rhombohedral SmKSe$_{2}$ (No. 166) was studied in r²SCAN+rVV10, where its E$_{form}$ equals -2.04 eV atom⁻¹.
TbNi4Si (Cmmm) was studied in r²SCAN, where its cell volume per atom equals 13.3 Å^3/atom.
Within HSE06, Sr2InN (Pmma) is found to have a calculated E$_{g}$ of 0.00 eV.
Si: the Si(001) surface with 1 C, 2 F and 1 H added, and 1 Si removed, structure fe9daf was studied in r²SCAN, where its E$_{rel}$ (start = 0) equals -0.42 eV.
Within PET-MAD corrected by r²SCAN, by classical dynamics, tetragonal Cu$_{5}$TlSe$_{3}$ (No. 123) (temperature: 800) is found to have an average coefficient of linear thermal expansion between 300 K and 800 K from MD simulations using a DFT-corrected machine-learning potential of 30.3 10⁻⁶/K.
hexagonal Ga$_{3}$AsTe$_{2}$ (0001) (No. 193) was studied in r²SCAN, where its work function Φ equals 5.32 eV.
orthorhombic ZnMg$_{2}$O$_{3}$ (No. 71) was studied in r²SCAN, where its cell volume per atom equals 9.4 Å^3/atom.
Within r²SCAN, Th3Si2 (P4/mbm) is found to have an E$_{form}$ of -0.68 eV atom⁻¹. In experiments on it, the formation enthalpy is -279.6 kJ/mol (298 K).
Within r²SCAN, ErNi2Si2 (I4/mmm) is found to have an E$_{form}$ of -0.88 eV atom⁻¹.
Mg8Pt4B (Fd-3m) was studied in r²SCAN, where its magnetization M equals 0.00 μ_B/atom.
Within PBE, cubic triuranium silicide (U$_{3}$Si) (No. 221) is found to have a cell volume per atom of 19.3 Å^3/atom. Experiment gives it a volume of 20.52 Å³/atom (diffraction).
trigonal Mg$_{5}$Li$_{4}$O$_{7}$ (No. 164) was studied in r²SCAN, where its magnetization M equals 0.00 μ_B/atom.
tetragonal Pb$_{2}$Cs$_{3}$F$_{11}$ (No. 139) was studied in HSE06, where its calculated E$_{g}$ equals 5.27 eV.
hexagonal CuBaSb (No. 194) was studied in r²SCAN+rVV10, where its magnetization M equals 0.00 μ_B/atom.
Within r²SCAN, GaN: GaN with 1 C, 1 Mg and 1 H added, and 1 Ga and 2 N removed, structure 5ac0a4 is found to have an E$_{rel}$ (start = 0) of -0.58 eV.
Within r²SCAN, trigonal Ga$_{2}$Hf$_{2}$C (No. 164) is found to have a ρ of 10.45 g/cm3, an energy above the convex hull of competing phases of 70 meV atom⁻¹, a cohesion energy of 5.87 eV atom⁻¹ and a density of states at the Fermi level of 0.21 per eV per atom.
orthorhombic Li$_{5}$O$_{2}$Cl (No. 44) was studied in r²SCAN, where its ρ equals 1.99 g/cm3 and its energy above the convex hull of competing phases equals 62 meV atom⁻¹.
HfN on 2.1 nm HfO2 and 0.5 nm SiO2, oxygen plane with 3 C was studied in PBEsol interface line-up with HSE06 oxide band edges, where its effective work function equals 4.44 eV.
orthorhombic In$_{2}$Ni (010) (No. 63) was studied in RPBE, where its E$_{ad}$ of H using RPBE equals -0.04 eV, its ΔE$_{ads}$(CO) at the RPBE level equals -1.32 eV and its ΔE(*H) − ΔE(*CO) (GGA-RPBE) equals 1.28 eV.
Within PBEsol, AlP on SiGe at −2% strain, cation first is found to have a barrier strain magnitude of 0.486 %.
Within a calculation of Eu²⁺'s light (r²SCAN+U ΔSCF and a learned potential's force constants), tetragonal sodium metaborate (NaBO$_{2}$) (No. 122) is found to have a spectral width of Eu(II) luminescence at room temperature of 165 meV.
Within r²SCAN+D4, monoclinic MoLiO$_{3}$Cl (No. 11) is found to have an E$_{form}$ of -2.03 eV atom⁻¹.
orthorhombic Au$_{3}$Ca$_{2}$ (010) (No. 63) was studied in PBE, where its work function Φ equals 2.75 eV.
monoclinic NbTaPdS$_{6}$ (No. 8) was studied in r²SCAN+rVV10, where its calculated E$_{g}$ equals 0.00 eV.